Calculated properties

KP2 (Fd-3m) was studied in LDA, where its atomic volume equals 18.9 Å^3/atom.
Within PET-OMat-S (machine-learned potential), monoclinic Au3Pd2Sb2Si3 (#10) is found to have an atomic volume of 19.0 Å^3/atom.
Within LDA, NaCl-type MgSe is found to have an atomic volume of 19.6 Å^3/atom.
In the lab, LaCuOSe (P4/nmm) shows a volume of 18.19 Å³/atom (diffraction). Within PBE, LaCuOSe (P4/nmm) is found to have an atomic volume of 18.4 Å^3/atom.
trigonal PtK2Si2 (#164) was studied in r2SCAN, where its atomic volume equals 37.2 Å^3/atom.
Within PBE, Ga2TeSSe (Cc) is found to have an atomic volume of 27.3 Å^3/atom.
orthorhombic Zn2CdMgGe2O8 (#44) was studied in PBEsol, where its atomic volume equals 11.1 Å^3/atom.
When ZnLiP (F-43m) is measured, the volume is 16.08 Å³/atom (diffraction). Within SCAN, half-Heusler ZnLiP is found to have an atomic volume of 15.4 Å^3/atom.
trigonal PdCoFe (#156) was studied in EAM (force field), where its atomic volume equals 12.7 Å^3/atom.
Within optB88-vdW, monoclinic In2GaB2AlAs6 (#8) is found to have an atomic volume of 22.1 Å^3/atom.
In experiments on BaSi6 (Cmcm), the volume is 19.84 Å³/atom (293 K, diffraction). orthorhombic BaSi6 (#63) was studied in PW91, where its atomic volume equals 20.5 Å^3/atom.
In experiments on Ti3Ga (P63/mmc), the volume is 16.54 Å³/atom (diffraction). D019 Ti3Ga (P63/mmc) was studied in PBEsol, where its atomic volume equals 15.7 Å^3/atom.
Y2ScGaN4 (Cm) was studied in MACE-MPA-0 (machine-learned potential), where its atomic volume equals 13.1 Å^3/atom.
Within PET-OMat-S (machine-learned potential), orthorhombic Ga3InSb4 (#38) is found to have an atomic volume of 31.7 Å^3/atom.
Within PBE, Zn5Se3Te2 (Imm2) is found to have an atomic volume of 26.1 Å^3/atom.
Within PBEsol, ZrPtSi2 (Pmc21) is found to have an atomic volume of 16.2 Å^3/atom.
Within MACE-MPA-0 (machine-learned potential), rhombohedral VNbBiTaLi4O12 (#146) is found to have an atomic volume of 11.0 Å^3/atom.
Within PBE, monoclinic Ni3Fe5B4 (#6) is found to have an atomic volume of 9.0 Å^3/atom.
When FeNi (P4/mmm) is measured, the volume is 11.49 Å³/atom (diffraction). Within PBE, monoclinic FeNi (#12) is found to have an atomic volume of 11.3 Å^3/atom.
In experiments on InTe (Fm-3m), the volume is 29.22 Å³/atom (diffraction). Within PET-OMat-S (machine-learned potential), NaCl-type InTe is found to have an atomic volume of 31.1 Å^3/atom.
hexagonal GaPtLa (#189) was studied in PBEsol, where its atomic volume equals 21.0 Å^3/atom.
Within PBEsol, PdPtNi2Ge2Si2 (Pm) is found to have an atomic volume of 14.0 Å^3/atom.
Within SevenNet-l3i5 (machine-learned potential), monoclinic ScLuGd2O6 (#14) is found to have an atomic volume of 13.3 Å^3/atom.
Within PBEsol, orthorhombic ZnCd3Te2Se2 (#38) is found to have an atomic volume of 29.6 Å^3/atom.
cubic Si3Ge5 (#215) was studied in GFN1-xTB (tight binding), where its atomic volume equals 23.4 Å^3/atom.
Within PBEsol, Lu4ScGaAl2O12 (R3) is found to have an atomic volume of 11.4 Å^3/atom.
monoclinic Bi4Sb4Se5STe6 (#6) was studied in PET-OMAD-S+D3(BJ) (machine-learned potential), where its atomic volume equals 27.9 Å^3/atom.
Within PBEsol, orthorhombic InNi2YLu (#38) is found to have an atomic volume of 19.1 Å^3/atom.
Ni3RuSi8 (Pm-3m) was studied in PBE, where its atomic volume equals 13.8 Å^3/atom.
VMoCo2Ni2 (C2) was studied in revPBE, where its atomic volume equals 12.0 Å^3/atom.
In the lab, Li2S (Fm-3m) shows a volume of 15.62 Å³/atom (diffraction). antifluorite Li2S (Fm-3m) was studied in PET-MAD-S 1.6 (machine-learned potential), where its atomic volume equals 15.3 Å^3/atom.
Within PET-OMat-S (machine-learned potential), rhombohedral SnSiGe2 (#160) is found to have an atomic volume of 25.8 Å^3/atom.